{"compound": "Sc2InYN4", "space_group": "#65", "method": "r2SCAN", "remark": "without LO-TO splitting", "highest phonon wavenumber at q = 0 (without LO–TO splitting) [cm⁻¹]": 637}
{"compound": "cubic ThO2", "system": "-1.5% uniaxial strain along [111]", "method": "MS0", "strain energy [meV atom⁻¹]": 2.241, "σ (uniaxial, tension positive) [GPa]": -3.170}
{"compound": "Ta3In", "space_group": "#123", "method": "LDA", "DOS within ~0.2 eV of EF [states/eV per atom]": 0.574, "⟨vF⟩ [10⁵ m/s]": 3.559}
{"compound": "AuCuIn4", "space_group": "I422", "method": "HSE06", "DOS within ~0.2 eV of EF [states/eV per atom]": 0.279}
{"compound": "Pt2Cu3Al3", "space_group": "#189", "method": "LDA", "computed bandgap energy [eV]": 0.00}
{"compound": "Hf2Ga", "space_group": "#139", "method": "PET-OMAD-S (machine-learned potential)", "C44 [GPa]": 87.74, "Poisson's ratio (Voigt–Reuss–Hill average)": 0.357, "longitudinal wave velocity of the polycrystalline aggregate [km s⁻¹]": 3.584, "aggregate shear-wave velocity VS [km s⁻¹]": 1.689, "Debye characteristic temperature from elastic data [K]": 210.6}
{"compound": "Ge7Sb", "space_group": "#160", "method": "MACE-MPA-0 (machine-learned potential)", "formation energy from the elements [eV atom⁻¹]": 0.24}
{"compound": "MgZn3S3Se", "space_group": "#38", "system": "-2% biaxial strain in the (001) plane", "method": "LDA", "computed bandgap energy [eV]": 1.68}
{"compound": "Hf2ZrGa3Al6", "space_group": "#69", "system": "+1.6% biaxial strain in the (001) plane", "method": "MS-B86bl", "DOS within ~0.4 eV of EF [states/eV per atom]": 0.311, "strain energy [meV atom⁻¹]": 7.631, "mean in-plane stress σ∥ (positive = tensile) [GPa]": 4.251}
{"compound": "In2AlBAs4", "space_group": "#38", "system": "+2.25% biaxial strain in the (001) plane, other dimensions held", "method": "N12", "remark": "without LO-TO splitting", "highest phonon wavenumber at q = 0 (without LO–TO splitting) [cm⁻¹]": 498}
{"compound": "LiH", "space_group": "#160", "system": "-3% biaxial strain in the (0001) plane", "method": "rev-vdW-DF2", "volume [A^3/atom]": 7.7, "observed": "unstrained LiH (Fm-3m): volume 8.16 Å³/atom (diffraction)"}
{"compound": "CaAl2O4", "space_group": "#11", "system": "-0.8% biaxial strain in the (001) plane", "method": "r2SCAN+rVV10", "computed minimum vertical band gap [eV]": 5.773}
{"compound": "Hg2Ge2P3As", "space_group": "#5", "method": "PBEsol", "remark": "without LO-TO splitting", "highest phonon wavenumber at q = 0 (without LO–TO splitting) [cm⁻¹]": 366}
{"compound": "GaPOTeSe2", "space_group": "#1", "method": "TM", "formation energy from the elements [eV atom⁻¹]": -0.58}
{"compound": "Bi2In2S5O", "space_group": "#1", "system": "-0.75% biaxial strain in the (010) plane", "method": "PBEsol", "remark": "without LO-TO splitting", "highest phonon wavenumber at q = 0 (without LO–TO splitting) [cm⁻¹]": 465}
{"compound": "Hf2S", "space_group": "#194", "system": "+2.4% biaxial strain in the (10-10) plane, other dimensions held", "method": "PBEsol", "strain energy [meV atom⁻¹]": 22.44, "mean in-plane stress σ∥ (positive = tensile) [GPa]": 7.487}
{"compound": "Ru2Ni", "space_group": "#164", "system": "+0.8% biaxial strain in the (0001) plane", "method": "HSE06", "computed bandgap energy [eV]": 0.00}
{"compound": "CsYS2O8", "space_group": "#164", "method": "r2SCAN+D3(BJ)-ATM", "computed minimum vertical band gap [eV]": 5.997}
{"compound": "Hg4Se3Te", "space_group": "#160", "system": "-1.2% biaxial strain in the (11-20) plane", "method": "PBEsol", "strain energy [meV atom⁻¹]": 1.834, "mean in-plane stress σ∥ (positive = tensile) [GPa]": -0.841}
{"compound": "MgCd2HgTe4", "space_group": "#38", "method": "PBEsol", "aggregate shear-wave velocity VS [km s⁻¹]": 1.510, "Debye characteristic temperature from elastic data [K]": 156.0}
{"compound": "SrMg4Sc", "space_group": "F-43m", "system": "+1.6% uniaxial strain along [110]", "method": "PBEsol", "DOS within ~0.2 eV of EF [states/eV per atom]": 0.883, "strain energy [meV atom⁻¹]": 1.229, "σ (uniaxial, tension positive) [GPa]": 0.858}
{"compound": "YScIn2N4", "space_group": "#119", "system": "+4.5% biaxial strain in the (001) plane", "method": "TPSS", "computed minimum vertical band gap [eV]": 1.495}
{"compound": "NaBiSeTe", "space_group": "R3m", "method": "PET-MAD-S 1.6 (machine-learned potential)", "formation energy from the elements [eV atom⁻¹]": -0.75}
{"compound": "YCuSe2", "space_group": "#12", "method": "PBEsol", "remark": "without LO-TO splitting", "highest phonon wavenumber at q = 0 (without LO–TO splitting) [cm⁻¹]": 210}